Calculated properties

## ZnSe
PBEsol results
average volume per atom: 22.3 A^3/atom
observed: volume = 22.55 Å³/atom (diffraction)

## SiGe [P-3m1], +1.2% uniaxial strain along [0001]
rSCAN results
average volume per atom: 21.6 A^3/atom

## InP, pressure: 6 GPa
PBEsol+D3(BJ) results
average volume per atom: 23.4 A^3/atom
observed: InP (F-43m) at ambient pressure: volume = 25.03 Å³/atom (diffraction)

## YNi2Si2 [No. 139]
rSCAN results
average volume per atom: 14.7 A^3/atom
observed: volume = 14.97 Å³/atom (diffraction)

## Hf2Au [No. 139]
PET-OMAD-S (machine-learned potential) results
average volume per atom: 19.8 A^3/atom
observed: volume = 20.19 Å³/atom (diffraction)

## TaMo3 [Cmmm]
PET-MAD-S 1.6 (machine-learned potential) results
average volume per atom: 16.3 A^3/atom

## AgPt [No. 123]
LDA results
average volume per atom: 15.3 A^3/atom

## alpha-MgH2 [No. 136], uniaxially strained by +0.5% along [110]
PBEsol results
average volume per atom: 10.1 A^3/atom
observed: unstrained MgH2 (P42/mnm): volume = 10.27 Å³/atom (diffraction)

## Ag, pressure: 9 GPa
PBE results
average volume per atom: 16.5 A^3/atom
observed: Ag (Fm-3m) at ambient pressure: volume = 16.87 Å³/atom (diffraction)

## delafossite CuRhO2 [R-3m]
PBEsol results
average volume per atom: 11.5 A^3/atom
observed: volume = 11.71 Å³/atom (diffraction)

## rock-salt ZrC [Fm-3m]
PBEsol results
average volume per atom: 12.7 A^3/atom
observed: volume = 12.98 Å³/atom (298 K, diffraction)

## ordered Cd0.5Hg0.5Se [No. 115]
Stillinger-Weber (force field) results
average volume per atom: 27.9 A^3/atom

## 2H-SiC, +1.6% (11-20) biaxial strain
r²SCAN+D4 results
average volume per atom: 10.5 A^3/atom
observed: unstrained SiC (P63mc): volume = 10.34 Å³/atom (diffraction)

## zinc-blende CuI
r2SCAN results
average volume per atom: 27.3 A^3/atom
observed: volume = 29.08 Å³/atom (diffraction)

## CaC2-I
MACE-MPA-0 (machine-learned potential) results
average volume per atom: 16.4 A^3/atom
observed: CaC2 (P-1): volume = 16.32 Å³/atom (diffraction)

## CdTe, +2% (001) biaxial strain
LAK results
average volume per atom: 38.0 A^3/atom
observed: unstrained CdTe (F-43m): volume = 34.01 Å³/atom (diffraction)